Simulation summary

Crystal & Symmetry & System & observed & Theory & Remark & Result \\
\hline
WNb3S7Te & Pm & -1.2% biaxial strain in the (001) plane & - & v2-sregTM & - & DOS within ~0.4 eV of E_F 0.595 states/eV per atom \\
Y4C3 & I-43d & external pressure of 3 GPa & - & HSE & - & a-axis length 7.769 Å; density ρ 5.548 g/cm³; mean nearest-neighbour distance 2.415 Å; minimum first-shell distance around Y 2.415 Å; maximum first-shell Y–neighbour separation r_max 2.415 Å; volume change -3.251 % \\
MAX-phase Mo2GaC & - & uniaxial strain ∥ [11-20]: +1.5%, transverse dimensions constant & - & r²SCAN & - & mean nearest-neighbour distance 2.275 Å; minimum first-shell distance around Ga 2.761 Å; maximum first-shell Ga–neighbour separation r_max 3.109 Å \\
In5Ga2PSb6 & R3m & (0001) plane strained biaxially by +2%, remaining dimensions unchanged & - & HSE & - & calculated bandgap energy 0.0 eV \\
CaLaAuGa & F-43m & - & - & PET-OMAD-S (machine-learned potential) & - & longitudinal wave velocity of the polycrystalline aggregate 3.402 km s⁻¹; shear sound speed (polycrystalline) 1.675 km s⁻¹; Debye characteristic temperature from elastic data 192.7 K \\
Hf3Ta2N5 & C2/m & (001) in-plane biaxial strain of +3.6% & - & r²SCAN & - & a-axis length 10.98 Å; lattice constant b 3.269 Å; c 7.579 Å; density ρ 13.68 g/cm³; mean nearest-neighbour distance 2.206 Å; minimum first-shell distance around Ta 2.212 Å \\
tetragonal Mo5Si3 & - & - & volume 14.17 Å³/atom (diffraction) & r²SCAN & - & volume 14 A^3/atom \\
Ag4Au5Cu & P2/m & - & - & r²SCAN & - & bulk modulus B 127 GPa \\
SrBiFeTiO6 & R3 & - & - & r²SCAN & not the ground state & volume 12 A^3/atom \\
NpH2 & Fm-3m & +2.4% biaxial strain in the (001) plane, other dimensions held & - & r2SCAN+SOC & not the ground state & net spin moment 1.2 μB/atom \\
Zn2SiO4 & I-42d & at 2.5 GPa & Zn2SiO4 (R-3) at ambient pressure: volume 12.52 Å³/atom (diffraction) & HSE & - & volume 11 A^3/atom \\
Hf2TiRu & P4/mmm & +0.75% biaxial strain in the (001) plane & - & GGA-PBEsol & - & volume 18 A^3/atom \\
Cd2Si2Sb3P & C2 & - & - & DFT-LDA & - & calculated bandgap energy 0.4 eV \\
AuAg4Zn4 & I4/mmm & - & - & MACE-MPA-0 (machine-learned potential) & doubtful: it relaxed to a cell whose proportions differ from the given one's by over 8% & volume 16 A^3/atom \\
Ba2Cu2NiO2Se2 & I4/mmm & - & - & SevenNet-l3i5 (machine-learned potential) & - & bulk modulus B 65 GPa \\
Sr2Rh4NiSn3 & P-4m2 & - & - & MACE-MPA-0 (machine-learned potential) & - & volume 22 A^3/atom \\